Computed values

DFT (PBE) predicts that hafnium(IV) selenide (HfSe2) (space group P21/c, #14) (under biaxial strain of -1% in the (100) plane) (remark: doubtful) has an average ε∞ of 13.58 and a mean long-wavelength refractive index of 3.685. In the lab, unstrained HfSe2 (CdI2 type, P-3m1) shows an electronic permittivity of 8.05 (in the basal plane, 298 K, infrared reflectance). In the lab, unstrained HfSe2 (P-3m1) shows a refractive index of 2.84 (at 589 nm, only one index listed).

DFT (PBE) predicts that Mg3SnO4 (space group C2/m, #12) has a cell volume per atom of 12 A^3/atom.

DFT (r2SCAN) gives AuInI4 (space group P-3m1, #164) an electronic DOS in a window of about ±0.4 eV centered on the Fermi energy of 0.797 states/eV per atom.

DFT (PBE) gives tin difluoride (SnF2) (space group Fm-3m, #225) a cell volume per atom of 17 A^3/atom. When SnF2 (P212121) is measured, the volume is 18.11 Å³/atom (diffraction).

DFT (PBEsol) predicts that Cs5RbF6 (space group P-3m1, #164) (remark: without LO-TO splitting) has a highest-frequency Γ mode without LO–TO splitting of 236 1/cm.

DFT (PBEsol) predicts that CoIrSi2 (space group P21) has an E_form of -0.7 eV atom⁻¹.

PET-OMat-S+D3(BJ) (machine-learned potential) gives ordered GaP0.5As0.5 (space group P3m1, #156) a stiffness matrix element C44 of 35.04 GPa, a VRH Poisson's ratio of 0.253, a Vickers hardness predicted by an empirical model of 6.502 GPa, a speed of sound (longitudinal, polycrystalline) of 5.244 km s⁻¹, a polycrystalline transverse sound velocity of 3.017 km s⁻¹ and a Debye temperature (elastic) of 358.6 K.

DFT (PBE) predicts that Mn3NiAs (space group P4/mmm) (remark: not the ground state) has an electronic DOS in a window of about ±0.2 eV centered on the Fermi energy of 0.776 states/eV per atom, a degree of spin polarisation around EF of -48.45 % and a max. atomic spin moment ms of 3.825 μB.

PET-OMAD-S (machine-learned potential) gives ordered Sc0.5Ga0.5N (space group P-3m1, #164) an E_form of -1.1 eV atom⁻¹.

DFT (PBE) predicts that Fe6Zn2BN (space group P4/mmm, #123) has an electronic DOS in a window of about ±0.2 eV centered on the Fermi energy of 0.896 states/eV per atom, a degree of spin polarisation around EF of -46.07 % and a max. atomic spin moment ms of 1.551 μB.

PET-OMat-S (machine-learned potential) predicts that ordered PbSe0.5Te0.5 (space group R-3m, #166) has a cell volume per atom of 33 A^3/atom.

DFT (PBEsol) gives CsRbHfI6 (space group F-43m, #216) an E_form of -1.4 eV atom⁻¹.

MACE-MPA-0 (machine-learned potential) gives MgZn2S2Te (space group Imm2, #44) a Hill shear modulus of 19.03 GPa, a modulus of elasticity (Hill average) of 50.73 GPa, a VRH Poisson's ratio of 0.333, a speed of sound (longitudinal, polycrystalline) of 4.388 km s⁻¹, a polycrystalline transverse sound velocity of 2.195 km s⁻¹ and a Debye temperature (elastic) of 253.1 K.

CHGNet 0.3.0 (machine-learned potential) gives CrFe3O6 (space group R3, #146) (remark: without LO-TO splitting) a highest-frequency Γ mode without LO–TO splitting of 560 1/cm.

DFT (PBE) predicts that NaLiSO (space group P3m1, #156) (under 10 GPa pressure) has a relative volume change of -19.99 %.

PET-OMat-S (machine-learned potential) predicts that PdNi3Si4 (space group Pm, #6) has a B0 of 158 GPa.

PET-MAD-S 1.6 (machine-learned potential) gives AgCuPdAl (space group F-43m, #216) a cell volume per atom of 14 A^3/atom.

DFT (PBEsol) gives Ta2RuFe (space group P4/mmm, #123) (in the V2RuFe lattice) a net magnetic moment μ of 0.3 μ_B/atom.

optB88-vdW predicts that CsCl-type ScCu has a stiffness matrix element C44 of 48.20 GPa, a VRH Poisson's ratio of 0.313, a speed of sound (longitudinal, polycrystalline) of 5.231 km s⁻¹, a polycrystalline transverse sound velocity of 2.727 km s⁻¹ and a Debye temperature (elastic) of 353.2 K.

DFT (PBEsol) gives iron sesquioxide (Fe2O3) (space group R-3c, #167) (under biaxial strain of +1.5% in the (10-10) plane) a net magnetic moment μ of 0.4 μ_B/atom. When unstrained Fe2O3 (γ, spinel with vacant octahedral sites, Fd-3m) is measured, the saturation moment per atom is 0.495 μB (per Fe8/3O4 formula unit).

DFT (r2SCAN) gives rock-salt lanthanum monophosphide (space group Fm-3m, #225) a cell volume per atom of 28 A^3/atom. Experimentally, it has a volume of 27.34 Å³/atom (diffraction).

WC gives Cu2AuBi (space group F-43m, #216) an electronic DOS in a window of about ±0.2 eV centered on the Fermi energy of 0.471 states/eV per atom and an avg. Fermi velocity vF of 7.333 10⁵ m/s.

DFT (PBEsol) predicts that In2TeS (space group R-3m) (at 0.5 GPa) has a lattice parameter a of 4.157 Å, a lattice parameter c of 19.98 Å, a ρ of 6.485 g cm⁻³, a mean nearest-neighbour distance of 2.873 Å, a minimum first-shell coordination distance d_min of Te of 3.028 Å and a maximum first-shell Te–neighbour separation r_max of 3.028 Å.

DFT (r2SCAN) predicts that ZnSbPO (space group P4/nmm) (at 3 GPa) has a lattice parameter a of 3.805 Å, a lattice parameter c of 8.590 Å, a ρ of 6.251 g cm⁻³, a mean nearest-neighbour distance of 2.337 Å and a mean distance d_avg of the 4 nearest atoms from the P site of 2.428 Å.

SevenNet-l3i5 (machine-learned potential) predicts that TaMnFe4 (space group P-6m2) has a B0 of 142 GPa.

LDA (VWN) predicts that Ge2VSbTe5 (space group P3m1, #156) has an electronic DOS in a window of about ±0.2 eV centered on the Fermi energy of 0.451 states/eV per atom, a degree of spin polarisation around EF of 91.35 % and a max. atomic spin moment ms of 1.977 μB.

PBE0@PBE gives hexagonal cadmium(II) telluride (space group P63mc, #186) (under uniaxial strain of -1% in the [1-100] direction) a theoretical min. direct gap of 2.213 eV. Experimentally, CdTe (P63mc) has a band gap of 1.47 eV (film, UV-Vis absorption).

DFT (PBEsol) predicts that MnRhGe (space group P-62m, #189) (under uniaxial strain of -3% in the [1-100] direction) has an electronic DOS in a window of about ±0.2 eV centered on the Fermi energy of 0.513 states/eV per atom, a degree of spin polarisation around EF of -32.33 %, a max. atomic spin moment ms of 3.464 μB, an E_strain of 5.798 meV atom⁻¹ and a σ_uniaxial (tensile > 0) of -4.151 GPa.

DFT (PBEsol) predicts that ordered Ge0.5Si0.5O2 (space group I-4, #82) (under uniaxial strain of +2% in the [001] direction) has an E_strain of 0.870 meV atom⁻¹ and a σ_uniaxial (tensile > 0) of 0.992 GPa.

DFT (PBE) gives NiFe (space group R-3m, #166) (under biaxial strain of +0.8% in the (0001) plane) (remark: doubtful) an E_strain of 1.329 meV atom⁻¹.

DFT (PBEsol) gives rock-salt RbH (space group Fm-3m) (-2% biaxial strain in the (001) plane) an electron effective mass m* of 0.45 m0.

PBE+D3(BJ) predicts that ordered BiSbS0.5Te2.5 (space group Pm, #6) has a lattice parameter a of 7.387 Å, a unit-cell parameter b of 4.257 Å, a lattice parameter c of 10.24 Å, a ρ of 7.076 g cm⁻³, a mean nearest-neighbour distance of 2.952 Å and a ∠(a, c) of the conventional cell of 104.0 deg.